First-principles data

crystal; symmetry; case; theory; remark; result; measured
La₂Mn₁₇; R3̄m; -; DFT (r2SCAN); doubtful; "density of states N(E) averaged over approximately E_F ± 0.4 eV 0.965 states/eV per atom; spin polarization near the Fermi level -10.43 %; maximum spin magnetic moment on a single atom 3.077 Bohr magnetons"; -
KLiCdSe2; C2/m; -; hybrid DFT (HSE06); -; electron effective mass m* 0.23 m0; -
FeMoB₂; Amm2; -; optB88-vdW; -; magnetic moment per atom 0.46 μB per atom; -
C₂H₆Cl₂SSe; P2₁; -; HSE06+D3; -; "length of lattice vector a 6.392 Å; lattice parameter b 6.816 Å; unit-cell edge length c 8.035 Å; mass density 2.029 g/cm³; mean nearest-neighbour distance 1.462 Å; conventional unit cell angle β 97.59 degrees"; a = 6.338, b = 6.697, c = 7.977 Å (single crystal, 100 K, single-crystal X-ray diffraction, on the paper's own axes)
ordered Al₀.₆₂₅Ga₀.₃₇₅N; C222; +1.5% [100] uniaxial strain, lateral dimensions fixed; TASK; -; directionally averaged hole effective mass (harmonic mean) 0.739 m0; -
HfNbMn₂; P4/mmm; -; SevenNet-0 (machine-learned potential); -; lowest ω_opt(Γ) (< 0 if imaginary) 89.02 cm-1; -
Mg₃Pb₄S₃Se₄; R3m; +3.38% shear deformation between [112̄0] and [0001]; PET-OMAD-S (machine-learned potential); -; "energy difference ΔE with respect to the unstrained lattice 3.589 meV per atom; shearing stress (τ) 1.443 GPa"; -
PbP2O6F2; P-3; -; rev-vdW-DF2; doubtful; directionally averaged hole effective mass (harmonic mean) 4.634 m0; -